CoAgSb2 (cobalt silver antimonide) (P-3m1, No. 164), (10-10) surface, 13.9 Å thick film
functional: DFT (LDA)
density of states within about 0.2 eV of the Fermi energy: 0.616 states/eV per atom

AgCuO (P4322), (100) surface, 13.2 Å film
functional: HSEsol
electron affinity χ: 5.5 eV

ordered InTe0.5Se0.5 (R3m, No. 160), 2D form, 2-layer slab
functional: HSE06@PBE
computed electronic band gap: 1.3 eV

RbC8 (rubidium carbide) (P6/mmm, No. 191), (10-10) surface, 12.9 Å thick film
functional: DFT (LDA)
computed electronic band gap: 0.0 eV
observed: bulk RbC8 (Fddd): band gap 0 eV (a metal, no gap)

CuLaSbO (P4/nmm, No. 129)
functional: PBE+D3(BJ)
density of states within about 0.2 eV of the Fermi energy: 0.320 states/eV per atom

Sr2CuO3 (Immm), (001) surface, 12.5 Å film
functional: PBEsol+D3(BJ)
remark: doubtful: it includes the strain energy of another functional's geometry
surface energy: 1.1 J m-2

ordered Ga0.5Al0.5As (P3m1, No. 156), neutral v_As center (site 2 of 6), 36-atom simulation cell
functional: DFT (r2SCAN)
mean radial shift ⟨Δr⟩ of the defect's first neighbours (negative if inward): -0.281 Å
maximum displacement of a host atom from its unrelaxed position: 0.404 Å

(100) Al3As2Sb surface (I-4m2, No. 119), 4.2 Å thick film
functional: DFT-PBE
electron affinity χ: 3.7 eV

CsRb3Li2In2Cl12 (R3m)
functional: DFT (r2SCAN)
me*: 0.79 m_e

scheelite-type ReNaO4, N_O center, x_N = 12.5%
functional: DFT-PBEsol
total spin magnetic moment of the cell: 1 μB
highest spin magnetic moment among all atomic sites: 0.452 μB

Li5Mg (P-62m), (10-10) surface, 18.3 Å film
functional: RPBE
density of states within about 0.2 eV of the Fermi energy: 0.485 states/eV per atom

TlGaSe2 (thallium gallium selenide) (I4/mcm, No. 140)
functional: DFT-PBEsol
crystallographic density Dx: 7.097 g/cc
average distance from each atom to its closest neighbor: 2.629 Å
unit cell dimension a: 7.955 Å
unit-cell edge length c: 6.390 Å
mean interatomic distance between selenium and its 2 nearest neighbouring atoms: 2.440 Å
observed: density 6.72 g/cm³ (TlSe type, high-pressure form II, directly measured density), a = 8.053, c = 6.417 Å

Pd-Zn-Al compound PdZnAl4 (R-3m, No. 166), (11-20) surface, 6.2 Å thick film
functional: PET-MAD-S 1.6 (machine-learned potential)
surface energy: 1.3 J m-2

Sc4YN5 (scandium yttrium nitride) (C2/m, No. 12), neutral v_Sc center (site 2 of 2), 50-atom host supercell, chemical potentials taken from the elemental phases
functional: r2SCAN+D3(BJ)
remark: doubtful: it includes the strain energy of another functional's geometry
E_form: 10.3 eV

Pb2O3 (lead oxide) (P21/c, No. 14), (010) surface, 8.6 Å thick film
functional: DFT-PBE
IP: 5.3 eV

Zr3TaC4 (zirconium tantalum carbide) (R-3m, No. 166)
functional: DFT (r2SCAN)
unit cell dimension a: 3.281 Å
unit-cell edge length c: 32.27 Å